Calculated properties

| crystal | space group | case | functional | atomic volume [Å^3/atom] | experiment |
|---|---|---|---|---|---|
| Cs3CuO | P6_3/mmc | - | AM05 | 40.7 | - |
| Sc3TaO7 | C2221 | -0.8% biaxial strain in the (010) plane | MACE-MPA-0+D3(BJ) (machine-learned potential) | 11.6 | - |
| FeLaS3 | R3m | at 6 GPa | MACE-MPA-0 (machine-learned potential) | 18.7 | - |
| GaB3N2P2 | Amm2 | at 4.5 GPa | LDA | 9.9 | - |
| Al2AsSb | R3m | - | PET-MAD-S 1.6 (machine-learned potential) | 26.2 | - |
| Hg2S3SeZn2 | Pm | - | GGA-PBE | 24.3 | - |
| berlinite AlO4P | P3_121 | +1% biaxial strain in the (0001) plane | GGA-PBE | 14.0 | unstrained AlO4P (P3121): volume = 12.89 Å³/atom (diffraction) |
| RbAgCuBr4 | P42/mmc | -1% biaxial strain in the (100) plane | GGA-PBEsol | 33.8 | - |